Calculated properties

| formula | space group | system | theory | remark | result | measured |
|---|---|---|---|---|---|---|
| Na3RhF6 | Fm-3m | - | HSE06 | - | calculated electronic band gap 4.6 eV | - |
| NiGeO3 | R-3 | - | r2SCAN | - | V/N 10 Å^3/atom | - |
| iron metagermanate clinopyroxene | - | - | r²SCAN+U with the gap of HSE06, with independent particles | - | film extinction coefficient at 248 nm 0.27; refractive index n of the film at 248 nm 2.23 | - |
| CdAlAsSe | R3m | temperature: 300, bands: hse06, carriers: electrons, doping: 19 | r²SCAN's bands fitted to HSE06's (with spin-orbit coupling) | - | HSE06+SOC band gap of the bands used 2.04 eV | - |
| TaCo3Ga2 | P-3m1 | (01-12) surface | r2SCAN | - | surface formation energy 2.1 J/m² | - |
| Y4TeS2 | R-3m | - | r²SCAN+rVV10, for the best-conducting or the mean polarisation | above a zero of ε1 at 0.20 eV that is too damped to count | lowest plasmon energy (best-conducting or mean polarization) 16.11 eV | - |
| Pt2AlO6 | P4_2/mnm | - | r2SCAN | the magnetic order is undecided | maximum local moment m_max 0.12 Bohr magnetons; magnetisation μ0M 0.09 T; abs((N_↑ − N_↓)/(N_↑ + N_↓)) at EF 5 %; min(E_non-FM) − EFM 3 meV per magnetic atom | - |
| Nd3Co2B2N3 | I4/mmm | - | r2SCAN | 4f moments left out | magnetization M 0.0 μB per atom | - |
| HgBeS2 | I-42d | - | r²SCAN+rVV10 | - | formation energy -0.7 eV per atom | - |
| chalcopyrite copper gallium telluride | I-42d | - | Slack's formula on r²SCAN+rVV10's elastic constants | - | κ_lat at room temperature from Slack's equation 3.5 W/m-K | thermal conductivity = 0.064 W/(cm K) (chalcopyrite) |
| TlFeO3 | Pnma | - | r²SCAN+U | - | maximum local moment m_max 3.96 Bohr magnetons; magnetisation μ0M 0.00 T; min(E_non-FM) − EFM -189 meV per magnetic atom | - |
| Pr2Pt3Si5 | Ibam | - | r2SCAN | - | G-modulus 73 GPa; Young's modulus 188 GPa | - |
| MnFeGa | P63/mmc | - | r2SCAN | - | D_calc 7.50 g/cc; formation energy ΔEcp relative to the most competing phases 72 meV per atom; cohesive energy (E_coh) 3.68 eV per atom; electronic DOS g(EF) 0.22 per eV per atom | - |
| Ag2BeSiTe4 | I-4 | - | r²SCANh | - | high-frequency dielectric constant 8.24; min ω_opt(Γ) 33 1/cm; max. Gamma-point phonon frequency (incl. LO/TO splitting) 444 1/cm | - |
| Cu8GeS6 | Pna2_1 | - | r²SCANh | - | V/N 16 Å^3/atom | Cu8GeS6 (Pmn21): volume = 16.15 Å³/atom (293 K, diffraction) |
| YPt2Zn4 | P42/mnm | (211) surface | r2SCAN | - | surface formation energy 1.2 J/m² | - |